How well do first-principles methods describe LuBi2O4I (P4/mmm)?

Lattice constant c: calculated: PBEsol 9.481 Å; r2SCAN 9.658 Å | expt.: 9.546 Å (diffraction)
Lattice constant a: calculated: r2SCAN 3.887 Å; PBEsol 3.868 Å | expt.: 3.872 Å (diffraction)
Volume: calculated: PET-OMAD-S (machine-learned potential) 17.84 Å³/atom; r²SCAN+rVV10 17.85 Å³/atom; PET-OMat-S+D3(BJ) (machine-learned potential) 17.82 Å³/atom; HSE06 18.11 Å³/atom; LDA 17.12 Å³/atom; optB86b-vdW 18.1 Å³/atom; r2SCAN 18.18 Å³/atom; vdW-DF-cx 17.81 Å³/atom; PBEsol 17.73 Å³/atom; PBE 18.68 Å³/atom | expt.: 17.89 Å³/atom (diffraction)